Simulation summary

compound & symmetry & case & method & result & lab value \\
\hline
Sn2ZrPtS4Se4 & - & sheet, +0.75% uniaxial strain in its plane, at right angles to a shortest lattice vector & DFT-r2SCAN & VBM depth below vacuum 6.3 eV & - \\
ScBN$_2$ & P4/mmm & under 6 GPa pressure & DFT-PBEsol & cell volume per atom 9 Å³/atom & - \\
MoN & P6$_3$/mmc & - & DFT-PBE & DOS within ~0.2 eV of E$_F$ 0.399 states/eV per atom & - \\
CoCu$_5$Sn$_6$ & R$\bar{3}$ & - & SevenNet-l3i5 (machine-learned potential) & lowest Γ-point phonon frequency excluding acoustic modes (imaginary reported as negative) 48.15 cm^-1 & - \\
Fe3GaC & Pm-3m & spins alternating (111) planes & DFT-PBE & cell volume per atom 11 Å³/atom & - \\
anatase-type ZrO2 & I41/amd & -0.5% uniaxial strain along [001] & DFT-PBE & cell volume per atom 15 Å³/atom & unstrained ZrO2 (P21/c): volume = 11.74 Å³/atom (diffraction) \\
Ga$_2$NAs & P3m1 & - & PBE+D3 & cell volume per atom 17 Å³/atom & - \\
MoTa3Co8 & P3m1 & - & MACE-MPA-0 (machine-learned potential) & formation energy from the elements -0.2 eV per atom & - \\
NiCuAl$_2$ & P2/m & - & DFT-PBE & DOS within ~0.2 eV of E$_F$ 0.360 states/eV per atom; mean carrier speed at the Fermi energy 6.721 10⁵ m/s & - \\
SnPBr & P3m1 & - & PBE+D3(BJ) & directionally averaged hole effective mass (harmonic mean) 0.479 m_0 & - \\
γ'-MoC & P63/mmc & - & DFT-PBEsol & DOS within ~0.2 eV of E$_F$ 0.343 states/eV per atom & - \\
InCl$_3$ & R$\bar{3}$c & - & DFT-r2SCAN & cell volume per atom 25 Å³/atom & - \\